Simulation summary

rutile O2Pd
functional: r2SCAN meta-GGA
mean atomic volume: 11 Å3/atom

C3Cr2V2 (Cmcm)
functional: r2SCAN meta-GGA
mean atomic volume: 9 Å3/atom

ZrTaS4 (P2/m)
functional: r²SCAN+D4
mean atomic volume: 21 Å3/atom

GeMnTe4Tl2 (I-42m)
functional: r2SCAN meta-GGA
mean atomic volume: 32 Å3/atom
expt.: volume = 30.70 Å³/atom (175 K, diffraction)

wurtzite-derived MoN4Zn3
functional: HSE06 hybrid DFT
mean atomic volume: 12 Å3/atom
expt.: volume = 12.33 Å³/atom (295 K, diffraction)

Ba5Br6O4Si (C2/c)
functional: r²SCAN+rVV10
mean atomic volume: 27 Å3/atom

Ca32N32TaTi7 (P1)
functional: r²SCANh
mean atomic volume: 16 Å3/atom

SrAg2SiSe4 (I-42m)
functional: HSE06 hybrid DFT
mean atomic volume: 25 Å3/atom